Simulation summary

formula	space group	case	functional	volume per atom [Å³/atom]	measured
FeHgO4Pd2	C2/m	-	LDA	12.4	-
Li2ScSbS4	C2/m	-	r2SCAN	19.1	-
N2TiW	R-3m	under 4.5 GPa pressure	PBE	9.8	-
Cr15Ga2Nd2	R-3m	-	PBE	14.2	-
GaAl2As3	I-4m2	+1% uniaxial strain along [001]	PBEsol	22.9	-
ordered In0.75Al0.25N	Pmm2	-	PET-OMat-S (machine-learned potential)	14.5	-
Nb3TiO8	P-43m	-	PBEsol	10.2	-
SnC	P3m1	-	PBE	16.4	-
Br12Cs4GaNb	R-3m	+1% [1-100] uniaxial strain	PBE	39.5	-
ordered Sn0.5Si0.5Se2	C2	-	MACE-MPA-0 (machine-learned potential)	33.2	-
Au7Cu	C2/m	under biaxial strain of +1% in the (100) plane	MACE-MPA-0 (machine-learned potential)	17.6	-
V3S4	P63/m	+1.6% uniaxial strain along [11-20]	r2SCAN	16.7	unstrained V3S4 (P63/m): volume 16.91 Å³/atom (170 K, diffraction)